Calculated properties

Ca2Cu6P5 [I4/mmm], -0.8% biaxial strain in the (001) plane
functional: r2SCAN meta-GGA
cell volume per atom: 14.8 A^3/atom

Ca4Bi2O [I4/mmm], +0.5% uniaxial strain along [100]
functional: PET-MAD-S 1.6 (machine-learned potential)
cell volume per atom: 26.4 A^3/atom

LiNaBi2Te4 [P2/m]
functional: r2SCAN meta-GGA
cell volume per atom: 31.5 A^3/atom

CdPd5AlGa [I4mm]
functional: r2SCAN meta-GGA
cell volume per atom: 15.1 A^3/atom

C7H5N [Pc]
functional: rVV10
cell volume per atom: 10.2 A^3/atom
lab value: volume = 10.72 Å³/atom (135 K, diffraction)

V5Al4 [I4/mmm], +1% biaxial strain in the (110) plane
functional: MACE-MPA-0 (machine-learned potential)
cell volume per atom: 14.3 A^3/atom

ZrWCoSi2 [I-4m2]
functional: DFT (PBEsol)
cell volume per atom: 14.9 A^3/atom

RbBaRhF6 [F-43m]
functional: DFT (PBEsol)
cell volume per atom: 15.4 A^3/atom

BAl3P2As2 [Cmm2]
functional: MS1
cell volume per atom: 19.4 A^3/atom

C49 TiSi2
functional: DFT (PBEsol)
cell volume per atom: 13.9 A^3/atom
lab value: TiSi2 (Fddd): volume = 14.14 Å³/atom (diffraction)

SrAuO2 [Cmmm]
functional: r2SCAN meta-GGA
cell volume per atom: 15.6 A^3/atom

SrCaBeP2 [Cmc21]
functional: r2SCAN meta-GGA
cell volume per atom: 22.0 A^3/atom

FeMn2S4 [C2/m]
functional: DFT (PBEsol)
cell volume per atom: 12.7 A^3/atom

Na2SnH5F [I4mm]
functional: r2SCAN meta-GGA
cell volume per atom: 12.5 A^3/atom

Ta2CrOs [P4/mmm]
functional: optB86b-vdW
cell volume per atom: 15.3 A^3/atom

AgAuGa2Se4 [I-4], +1.5% uniaxial strain along [100]
functional: DFT (PBEsol)
cell volume per atom: 24.5 A^3/atom

Ca2RhPt3 [R-3m]
functional: DFT-LDA
cell volume per atom: 17.5 A^3/atom

Co3Pd2 [P-3m1]
functional: EAM (force field)
cell volume per atom: 12.8 A^3/atom

RhPtAgAl [F-43m], at 5 GPa
functional: HSE06 hybrid DFT
cell volume per atom: 14.7 A^3/atom

Fe3Co4Sn [P4/mmm]
functional: LAK
cell volume per atom: 13.1 A^3/atom

C6H4BBrO2 [C2/c]
functional: PET-OMAD-S+D3(BJ) (machine-learned potential)
cell volume per atom: 11.3 A^3/atom
lab value: volume = 12.09 Å³/atom (120 K, diffraction)

UAl2 [Fd-3m]
functional: r2SCAN meta-GGA
remark: doubtful
cell volume per atom: 19.1 A^3/atom

Pb2ZnSTe2 [I4/mmm], at 4.5 GPa
functional: PET-OMat-S (machine-learned potential)
cell volume per atom: 28.2 A^3/atom

Co4Pd3 [C2/m], spins ferromagnetic
functional: DFT (PBEsol)
cell volume per atom: 12.4 A^3/atom

α-Ga4GeO8, +1.5% uniaxial strain along [010]
functional: MACE-MPA-0 (machine-learned potential)
cell volume per atom: 11.4 A^3/atom
lab value: unstrained Ga4GeO8 (C2/m): volume = 10.84 Å³/atom (diffraction)

MnFe2 [Fmmm], +0.8% biaxial strain in the (001) plane
functional: DFT (PBEsol)
cell volume per atom: 10.8 A^3/atom

NiBiNO [P4/nmm]
functional: N12
cell volume per atom: 13.0 A^3/atom

CaLa2O4 [Fd-3m]
functional: BEEF-vdW
cell volume per atom: 19.1 A^3/atom

Cd2HgZn2Te5 [R3m], R3m order with 10% unlike pairs
functional: r2SCAN meta-GGA
cell volume per atom: 32.6 A^3/atom

Au4Zn4Ge [I4/mmm]
functional: r²SCAN+SOC
cell volume per atom: 16.0 A^3/atom

In3Au2P5 [P4/mmm]
functional: DFT (PBEsol)
cell volume per atom: 20.3 A^3/atom

LiCoN [Pmn21], +4.5% biaxial strain in the (010) plane
functional: mBEEF
cell volume per atom: 9.6 A^3/atom